First-principles data

- zincblende AlN: optB86b-vdW E_f -1.56 eV/atom; vs measured: AlN (P63mc): formation enthalpy -322 kJ/mol
- ScNi2 in #227: rVV10 E_f -0.53 eV/atom; vs measured: formation enthalpy -129 kJ/mol (powder, direct synthesis calorimetry)
- CsTbCdSe3 in #63: PBEsol E_f -1.37 eV/atom
- tetragonal Pt2Si: LDA E_f -0.76 eV/atom; vs measured: formation enthalpy -190 kJ/mol, or -0.64 eV/atom (298.15 K, calorimetry)
- Ca4GdO(BO3)3 in #8: LAK E_f -3.22 eV/atom
- rhombohedral Bi2Te3 in #166: OFR2 E_f -0.25 eV/atom; vs measured: formation enthalpy -77.4 kJ/mol (298 K)
- PdSe in #135: HSE06 E_f -0.50 eV/atom
- ErAu2 in #139: BEEF-vdW, with its ensemble's spread E_f -0.86 eV/atom
- rock-salt YbSe in Fm-3m: SCAN E_f -2.17 eV/atom; vs measured: formation enthalpy -443.9 kJ/mol (298 K)
- L12 ScRh3: rVV10 E_f -0.62 eV/atom; vs measured: formation enthalpy -206.8 kJ/mol (powder, direct synthesis calorimetry)
- AgPd(IO3)3 in #2: LDA E_f -0.53 eV/atom
- chalcopyrite CuAlSe2 in I-42d: SCAN E_f -0.72 eV/atom
- FeSb2O4 in #135: HSE06, corrected for spin-orbit coupling E_f -1.37 eV/atom
- Na2CdSnS4 in #5: HSE06, corrected for spin-orbit coupling E_f -0.90 eV/atom
- Cr7C3 in Pnma: PBE E_f -0.11 eV/atom; vs measured: formation enthalpy -149.2 kJ/mol (298 K, adiabatic oxygen combustion calorimetry)
- A15 V3Ga in Pm-3n: PBE E_f -0.17 eV/atom